First-principles data

Ti-W-Mo-Co compound Ti₂WMoCo₈ [P3m1, No. 156], +5.4% [0001]/[11̄00] shear strain; optPBE-vdW; net spin moment 0.48 μB per atom
cesium potassium lead arsenide (CsKPb₂As₂) [P3m1, No. 156]; PBEsol; min. optical phonon freq. at Γ (imag. as negative) 26.39 cm^-1
Cu2CoI4 [Fmm2]; r²SCAN; largest local spin magnetic moment μ_spin 2.395 μ_B
Y-Pd-Al compound YPd₂Al [P6₃/mmc, No. 194], under biaxial strain of +1% in the (0001) plane; r²SCAN; unit cell dimension a 4.392 Å; c-axis length 9.048 Å; ρ 7.221 g/cm³; mean nearest-neighbour (NN) spacing 2.711 Å; shortest Pd–neighbor distance in the first coordination shell 2.629 Å; longest Pd–neighbour distance in the first coordination sphere 3.135 Å [measured: unstrained YPd2Al (P63/mmc): a = 4.339, c = 9.105 Å (single crystal, single-crystal X-ray diffraction)]
V-Ru-Co compound V₄Ru₃Co [P4/mmm, No. 123]; optPBE-vdW; net spin moment 0.18 μB per atom
Fe-Cu-Al compound FeCu₂Al₄ [I4/mmm, No. 139]; r²SCAN; DOS within ~0.2 eV of EF 0.460 states/eV per atom; total energy with respect to the R3m structure 5.13 meV atom⁻¹
Mg2ScO4 [I4/mmm]; MACE-MPA-0 (machine-learned potential); cell volume per atom 12.5 Å³ per atom
antimony pentachloride [P2₁/c, No. 14]; HISS; electron band mass 1.15 m0